Simulation summary

At the DFT-PBEsol level, ordered KBr0.75Cl0.25 (Im-3m) shows an ε_s of 10.
According to DFT-PBEsol, substitutional P on the Si site (P_Si) (site 2 of 2) in Ge5Si (P3m1) (1 out of 6) has an energy of substitution of 0.4 eV.
According to PBE+D3(BJ), the face-centered cubic cesium(110) surface (10.7 Å thick) has a mean density of states in a window of roughly ±0.2 eV centred on E_F of 1.263 states/eV per atom.
At the LAK level, a neutral N monovacancy (V_N) (site 1 of 6) in Al3Ga2InN6 (P1) (24-atom supercell, referenced to the pure elements) (remark: doubtful: it includes the strain energy of another functional's geometry) shows a formation energy of 4.5 eV.
At the DFT-PBE level, the β-AlGaO3(100) surface (17.7 Å thick) shows a computed smallest direct gap of 2.998 eV. Experiment gives AlGaO3 (alloy, R-3c) a band gap of 6.45 eV (film, XPS energy-loss onset).
At the PBE+D3 level, the BiCuTeSe(010) surface (Pmc21) (13.1 Å thick) shows an electron affinity of 4.5 eV.
According to DFT-PBEsol, the OsSbSe(100) surface (P21/c) (11.7 Å thick) has an ionisation energy of 4.7 eV.
At the HSE06@PBE level, a neutral Zn-on-Cd antisite in CdZn3O4 (P3m1) (32-atom cell) shows a computed widest band gap in the vicinity of the Fermi level of 1.960 eV and a computed energy of the lowest unoccupied state relative to the highest occupied state of 1.960 eV. Experimentally, CdZn3O4 (alloy, P63mc) has a band gap of 2.46 eV (film, near-band-edge luminescence).